Ca2In (I4/mmm, No. 139); PBEsol; room-temperature resistivity 25 μΩ-cm
Mg3Zr2Ru (P4/mmm, No. 123); r2SCAN; out-of-plane (c-axis) ρλ product 32.90 10⁻¹⁶ Ω m²
MgSbSe2I (C2/m, No. 12), +1.6% uniaxial strain along [100]; MACE-MPA-0 (machine-learned potential); E_strain 0.628 meV/atom; stress along the uniaxial loading direction (positive for tension) 0.426 GPa
Ag2Ni3Sn2 (R-3m, No. 166); r2SCAN; E_f 0.0 eV atom⁻¹
CaCdCu4O6 (Pmm2, No. 25), +1.5% biaxial strain in the (100) plane; PET-OMAD-S (machine-learned potential) (remark: without LO-TO splitting); ω_max(Γ) 600 cm-1
LaGaSeS (Pm); PBEsol; static dielectric constant κ 22
VRh (P4/mmm, No. 123); LDA; E_f -0.4 eV atom⁻¹
MgCd2Sn2Te5 (I-4m2); HISS; theoretical direct band gap 1.238 eV; mh* (harmonic average over directions) 0.538 m_0
CdMn2SnO6 (R3, No. 146); HSE06; a 5.236 angstrom; c-axis length 14.54 angstrom; density 6.306 g/cm³; average nearest-neighbour interatomic distance 1.976 angstrom
KNbTe2 (P-6m2, No. 187); LDA; mh* (harmonic average over directions) 0.808 m_0
SiGe3N4 (Pm); PBEsol; ε∞ (isotropic average) 6.253; direction-averaged n(0) 2.501
Cu2In (Cmcm, No. 63), at 8 GPa; LDA; density of states N(E) averaged over approximately EF ± 0.2 eV 0.261 states/eV per atom
Na2CdPbS2Se2 (Fmm2, No. 42); PBEsol; E_f -0.6 eV atom⁻¹
Al5Bi2AsSe3 (Pmm2, No. 25); LDA; E_f -0.4 eV atom⁻¹
PtCu (P4mm); PBEsol; E_f -0.1 eV atom⁻¹
BiSI (bismuth sulfoiodide) (P3m1, No. 156); HSE06+D3; theoretical bandgap energy 2.5 eV; vs experiment: BiSI (Pnma): band gap 1.63 eV (band-edge photoluminescence peak at room temperature)